Computed values

Crystal	Symmetry	Case	Functional	Remark	Result	experiment
CaFeAl4	Pmma	-	r²SCAN	-	velocity of the slowest spin waves 19 km s⁻¹	-
yttrium orthoaluminate perovskite	-	Eu substitutional on Y (Eu_Y), optimal growth conditions for forming the defect	r2SCAN with HSE06 band edges	-	formation energy with the Fermi level at midgap 0.12 eV	-
Cs3TlMn2Cl8	P-3m1, trigonal	-	r2SCAN + SOC	-	μ_orb of Mn (spins ∥ c) 0.004 Bohr magnetons; local orbital moment on Mn for spin quantisation along the a axis 0.006 Bohr magnetons	-
lithium ytterbium oxide	I4_1/amd, tetragonal	-	r2SCAN and PBEsol+U	-	ionic dielectric constant 18.8; highest LO frequency of the IR-active modes 668 cm⁻¹	-
CuAuSe4	P21/m	197Au Mössbauer spectrum	r²SCAN	-	quadrupole splitting ΔE_Q of Au 2.46 mm/s; Au-site V_zz 23.1 ×10²¹ V/m²; EFG asymmetry (Au) 0.12	-
Mn2Pd2PtAu2	C2/m	-	r²SCAN	-	magnitude of C_Q(Au) 57.2 MHz; highest nuclear quadrupole resonance frequency of gold 31.0 MHz	-
YbPtIn4	Cmcm, orthorhombic	-	r²SCAN	-	Pt-site V_zz 5.64 ×10²¹ V/m²; EFG asymmetry (Pt) 0.00	-
KBeP3O9	P212121	at 300 K	r²SCAN	-	frequency below which phonons contribute 50% of κ_L 64 cm⁻¹	-
V2CrMn3	P4/mmm, tetragonal	-	r2SCAN + SOC	-	anisotropy constant K 0.061 MJ/m³; anisotropy energy E_ani 0.0052 meV per magnetic atom	-
Ti4IrSb2	I4/mcm	193Ir Mössbauer spectrum	r²SCAN	-	quadrupole splitting ΔE_Q of Ir -2.45 mm/s; Ir-site V_zz -15.9 ×10²¹ V/m²; EFG asymmetry (Ir) 0.00	-
Y2Au2Al3	C2/m, monoclinic	-	r²SCAN	-	Au-site V_zz 19.4 ×10²¹ V/m²; EFG asymmetry (Au) 0.48; magnitude of C_Q(Au) 256 MHz; highest nuclear quadrupole resonance frequency of gold 133 MHz	-
Y2SiO5	P21/c	Fe on Y's site, site 4e at 0.03 0.13 0.23, in the growth that favours it most	r2SCAN with HSE06 band edges	-	formation energy in the +3 charge state with the Fermi level at the valence band maximum -1.35 eV; formation energy in the +2 charge state with the Fermi level at the valence band maximum -1.20 eV; formation energy in the +1 charge state with the Fermi level at the valence band maximum -0.20 eV; formation energy in the 0 charge state with the Fermi level at the valence band maximum 0.97 eV	-
BaSi7N10	Pc, monoclinic	La substitutional on Ba (La_Ba), optimal growth conditions for forming the defect	r2SCAN with HSE06 band edges	further charges may be stable	formation energy with the Fermi level at midgap 0.83 eV	-
Th2CH	P3m1, trigonal	-	r²SCAN	-	EFG asymmetry (C) 0.03	-
TaVPd6	P4/mmm, tetragonal	-	r²SCAN	-	magnitude of C_Q(V) 3.13 MHz; highest nuclear quadrupole resonance frequency of vanadium 0.669 MHz	-
Al0.4375Ga0.5625P0.3125Sb0.6875–magnesium selenide heterointerface, strained to InP (110)	-	-	HSE06 + SOC	this method failed a lab check: barrier for electrons	E_c(MgSe) - E_c(Al0.4375Ga0.5625P0.3125Sb0.6875) -0.135 eV	-
Mg2Zr2Zn	I4/mmm, tetragonal	-	r²SCAN	-	universal elastic anisotropy index 1.5	-
Mn3Nb(PO4)6	R3, rhombohedral	-	HSE	-	highest Mn on-site moment magnitude within atom-centered spheres 2.79 Bohr magnetons; highest O on-site moment magnitude within atom-centered spheres 0.18 Bohr magnetons	-
NbV2Sn	Ama2	-	r2SCAN + SOC	-	anisotropy constant K 0.032 MJ/m³; anisotropy energy E_ani 0.0066 meV per magnetic atom	-
NaCl-type lithium iodide	-	-	PBE+D3	without LO-TO splitting	highest optical phonon frequency at Γ 166 cm⁻¹	LiI (Fm-3m): highest zone-centre phonon 144 cm⁻¹ (film, far-infrared transmission)
Y2Ru2O7	Fd-3m	neutral Ru vacancy, Ru-rich	r²SCAN	ends as Y on Ru's site beside a vacancy of Y	formation enthalpy 3.80 eV	-
InSiO3	P-31m, trigonal	S substitutional on O (S_O), optimal growth conditions for forming the defect	r2SCAN with HSE06 band edges	further charges may be stable	formation energy in the +1 charge state with the Fermi level at the valence band maximum 0.50 eV	-
Fe2Pd6Zn	Fmmm	-	r2SCAN + SOC	-	local orbital moment on Fe for spin quantisation along the a axis 0.040 Bohr magnetons; orbital magnetic moment of iron with spins along the b axis 0.052 Bohr magnetons	-
BaNb2O4	Pbcm, orthorhombic	Cl substitutional on O (Cl_O), defect at 4d (0.48, 0.65, 0.25), synthesis conditions under which it forms most readily	r2SCAN with HSE06 band edges	-	formation energy in the +1 charge state with the Fermi level at the valence band maximum 2.20 eV	-
Fe4CoSiB2	I4/mcm, tetragonal	-	r²SCAN	-	real part ε_1 of the complex permittivity for 633 nm light 1.9	-
BaCuScTe3	Cmcm, orthorhombic	-	GW (G0W0 from r2SCAN)	-	calculated bandgap energy 1.15 eV	-
TaMn2Pt9	P4/mmm, tetragonal	-	r2SCAN + SOC	-	anisotropy constant K -2.51 MJ/m³; anisotropy energy E_ani -1.4 meV per magnetic atom	-
Rh2O3	Pbcn	Mn on Rh's site	r2SCAN with HSE06 band edges	further charges may be stable	(+/0) level relative to the valence band maximum 1.21 eV; (+/0) level's depth below the conduction band minimum 1.33 eV	-
scheelite-type barium molybdate	-	La substitutional on Ba (La_Ba), optimal growth conditions for forming the defect	r2SCAN with HSE06 band edges	further charges may be stable	formation energy with the Fermi level at midgap -1.09 eV	-
EuTl3	Pm-3m, cubic	-	GGA-PBEsol	-	plasma frequency per spin channel 4.0 eV; density of states at the Fermi level per spin 0.37 per eV per atom; spin-resolved e–ph coupling parameter, either spin 0.47; transport electron-phonon coupling constant for each spin channel 0.51	-
Sc4AgAu2Zn	R-3m, rhombohedral	197Au Mössbauer resonance	r²SCAN	-	quadrupole splitting ΔE_Q of Au 0.06 mm/s	-
PuNCl	R-3m	-	r2SCAN+rVV10	-	6d orbital population per Pu atom (occupied states) 1.6; occupied Pu 6d band centre relative to the VBM -3.39 eV; 5f orbital population per Pu atom (occupied states) 4.9; occupied Pu 5f band centre relative to the VBM -1.29 eV; 2p orbital population per N atom (occupied states) 3.7; occupied N 2p band centre relative to the VBM -2.63 eV	-